r2SCAN+rVV10 predicts that monoclinic La₆Sb₃Se₂S (space group C2/m, no. 12) has a volume per atom of 30.9 Å3/atom.

r2SCAN gives tetragonal La₂Ce₂O₅Se₂ (space group I4/mmm, no. 139) a volume per atom of 20.9 Å3/atom.

As measured, Th11Ru12C18 (I-43m) has a volume of 15.21 Å³/atom (diffraction). r2SCAN predicts that cubic Th₁₁Ru₁₂C₁₈ (space group I4̄3m, no. 217) has a volume per atom of 15.4 Å3/atom.

r2SCAN+rVV10 gives triclinic C₄₆H₂₆Cl₆ (space group P1̄, no. 2) a volume per atom of 11.1 Å3/atom.

r2SCAN gives tetragonal MnPdAu₂ (space group P4/mmm, no. 123) a volume per atom of 16.2 Å3/atom.

r2SCAN+rVV10 predicts that monoclinic Co₂TaTe₃ (space group P2₁/m, no. 11) has a volume per atom of 22.9 Å3/atom.

r2SCAN gives tetragonal Zr₆MnCu (space group I4/mmm, no. 139) a volume per atom of 20.5 Å3/atom.

Experimentally, CsRe3S4Br2 (P21/c) has a volume of 26.49 Å³/atom (diffraction). r2SCAN+rVV10 gives monoclinic CsRe₃S₄Br₂ (space group P2₁/c, no. 14) a volume per atom of 26.2 Å3/atom.

r2SCAN predicts that monoclinic ZnAt₂O₆ (space group P2₁, no. 4) has a volume per atom of 14.2 Å3/atom.

r2SCAN predicts that tetragonal CsLiMnS₂ (space group I4̄m2, no. 119) has a volume per atom of 24.0 Å3/atom.

r2SCAN gives tetragonal V₅RhPt₄ (space group P4/mmm, no. 123) a volume per atom of 14.1 Å3/atom.

r2SCAN gives rhombohedral La₄Zn₃In (space group R3̄m, no. 166) a volume per atom of 27.7 Å3/atom.

r2SCAN+rVV10 predicts that rhombohedral La₈P₃Se₅ (space group R3̄m, no. 166) has a volume per atom of 28.0 Å3/atom.

r2SCAN+rVV10 gives BeHBr (space group Cmc21) a volume per atom of 16.3 Å3/atom.

r2SCAN predicts that LaAu4Sb (space group F-43m) has a volume per atom of 21.8 Å3/atom.

r2SCAN+U+rVV10 gives monoclinic Sr₂PbMnBr₈ (space group P2/m, no. 10) a volume per atom of 33.9 Å3/atom.